With optB88-vdW, we obtain for Mn₂AlB₂ MAB phase (biaxially strained by +1.2% in the (100) plane) an average DOS within approximately ±0.2 eV of the Fermi level of 0.524 states/eV per atom, a spin polarisation in the vicinity of the Fermi level of 33.15 % and a largest local spin magnetic moment μ_spin of 0.430 μB. When unstrained Mn2AlB2 (Cmmm) is measured, the ordered moment is 0.71 μB (for Mn, 1.6 K, neutron powder diffraction).
Calculations on Ga4S4SeTe [C2/m] (at 6 GPa) with MS1 yield an average DOS within approximately ±0.2 eV of the Fermi level of 0.374 states/eV per atom.
Calculations on Cs2RhBr5 [P4/mmm] with WC (remark: doubtful) yield an average DOS within approximately ±0.2 eV of the Fermi level of 1.218 states/eV per atom.
Calculations on rhombohedral V₄TiC₅ [R3̄m, no. 166] with DFT-PBEsol yield an average DOS within approximately ±0.2 eV of the Fermi level of 0.388 states/eV per atom.